We ran SevenNet-l3i5+D3(BJ) (machine-learned potential) on BaCaBiF (P4/nmm) and found that its minimum optical phonon frequency ω_min at the Γ point (imaginary modes negative) is 11.12 cm-1.

When Zr2CaTeO8 (No. 65) is calculated with LAK (remark: doubtful: it includes the strain energy of another functional's geometry), the formation energy from the elements is -2.90 eV atom⁻¹.

When Ta2W2S7Se (P3m1) is calculated with HSE12, the theoretical energy gap is 0.00 eV.

We ran PBEsol on Al5InAs6 (No. 21) and found that its n∞ (orientational average) is 3.195.

We ran SevenNet-0 (machine-learned potential) on CrMo2Ru6Si3 (Immm) and found that its volume per atom is 13.6 A^3/atom.

We ran HSE06 on Ag5Au2 (No. 12) and found that its volume per atom is 17.6 A^3/atom.

When InLuRbFrI6 (No. 216) is calculated with HSE06 (remark: doubtful: it includes the strain energy of another functional's geometry), the ΔE_mix vs. Fm-3m Fr2LuInI6 and Fm-3m Rb2LuInI6 is 0.125 meV atom⁻¹.

When Pd2TiLa (No. 123) (lattice fixed to that of LaScPd2) is calculated with rev-vdW-DF2 (remark: doubtful), the mean Fermi speed is 3.009 10⁵ m/s.

We ran LDA on AlIn5N3P3 (No. 156) and found that its volume per atom is 18.9 A^3/atom.

When Ti2S (No. 194) is calculated with HSE06, the density of states within about 0.2 eV of the Fermi energy is 0.381 states/eV per atom.

When GaB2P3 (No. 156) is calculated with SevenNet-0 (machine-learned potential) (remark: without LO-TO splitting), the maximum zone-center phonon frequency (no LO-TO splitting) is 634 cm-1.

When CoZr6Se2 (No. 189) is calculated with PBEsol+DMFT, the maximum long-time d-shell magnetic moment in the paramagnetic phase is 0.110 μB, the largest instantaneous d-shell magnetic moment is 1.454 μB and the quasiparticle mass enhancement factor m*/mb is 1.047.

We ran GW (G0W0 from PBEsol) on Y2S2Se (No. 71) (strained +4.5% in shear between [010] and [100]) and found that its theoretical energy gap is 2.87 eV.

When zinc-blende gallium nitride (No. 216) is calculated with PBEsol, the volume per atom is 11.4 A^3/atom. In the lab, GaN (P63mc) shows a volume of 11.52 Å³/atom (diffraction).

When AlB2N2P (No. 119) is calculated with PBEsol, the electron effective mass is 0.33 mₑ.

We ran MACE-MPA-0 (machine-learned potential) on rutile-type iridium oxide (strained +3.38% in shear between [100] and [001]) (remark: without LO-TO splitting) and found that its maximum zone-center phonon frequency (no LO-TO splitting) is 662 cm-1. Experiment gives unstrained IrO2 (rutile, P42/mnm) a highest zone-centre phonon of 752 cm⁻¹ (A1g, highest of Raman-active modes only, Raman scattering).

When ZnSn2Cd2Se5 (No. 160) is calculated with PET-MAD-S 1.6 (machine-learned potential), the formation energy from the elements is -0.52 eV atom⁻¹.

We ran r2SCAN+D4 on In2Al5As4Sb3 (R3m) (remark: doubtful: the gap is so narrow that the bands may be crossed or inverted) and found that its theoretical energy gap is 0.14 eV.

When ordered Zr0.5Ti0.5WN (No. 38) is calculated with optPBE-vdW, the volume per atom is 13.4 A^3/atom.

We ran PET-OMat-S (machine-learned potential) on BiZnRb (No. 187) and found that its bulk elastic modulus is 18 GPa.

We ran r2SCAN-L on Ir4YSr (No. 216) and found that its volume per atom is 18.7 A^3/atom.

When GePbSi2C3Sn (No. 8) is calculated with HSE12s, the volume per atom is 15.6 A^3/atom.

We ran PET-OMat-S (machine-learned potential) on AuIrSr4 (No. 123) and found that its bulk elastic modulus is 31 GPa.

When Al2Ga2N3P (No. 156) ([1-100] axis strained uniaxially by +2.4%) is calculated with r²SCAN, the density of states within about 0.2 eV of the Fermi energy is 0.034 states/eV per atom, the strain energy is 5.238 meV atom⁻¹ and the stress along the uniaxial loading direction (positive for tension) is 5.525 GPa.

When Zn4Cu3Au (No. 123) is calculated with PBEsol, the minimum optical phonon frequency ω_min at the Γ point (imaginary modes negative) is 82.29 cm-1.

We ran HSE06 on Pt7Ni2 (P-31m) and found that its formation energy from the elements is -0.27 eV atom⁻¹.

When BaCu2HfS4 (I222) (+2.4% uniaxial strain along [100], other dimensions held) is calculated with r²SCAN (remark: without LO-TO splitting), the maximum zone-center phonon frequency (no LO-TO splitting) is 355 cm-1.

When Al6RhRu5 (No. 123) is calculated with PBEsol, the second-order elastic constant C33 is 349.1 GPa, the second-order elastic constant C44 is 129.7 GPa, the Voigt-Reuss-Hill Poisson ratio ν_VRH is 0.276, the longitudinal acoustic velocity (polycrystalline average) is 6.785 km/s, the polycrystalline transverse sound velocity is 3.777 km/s and the θD^el is 530.4 K.

We ran SevenNet-0 (machine-learned potential) on LuRhF6 (R-3) and found that its GH is 21.29 GPa, its Young's modulus (Voigt–Reuss–Hill average) is 49.36 GPa, its second-order elastic constant C11 is 44.67 GPa, its second-order elastic constant C12 is -1.64 GPa, its second-order elastic constant C13 is 22.69 GPa and its second-order elastic constant C33 is 64.43 GPa.

When LiK3Rb2O2Te (No. 25) is calculated with PBEsol, the formation energy from the elements is -1.15 eV atom⁻¹.

When SnPb4Te5 (No. 139) is calculated with MACE-MPA-0 (machine-learned potential), the minimum optical phonon frequency ω_min at the Γ point (imaginary modes negative) is -40.91 cm-1.

When WAu2S4 (No. 121) is calculated with rVV10, the volume per atom is 24.2 A^3/atom.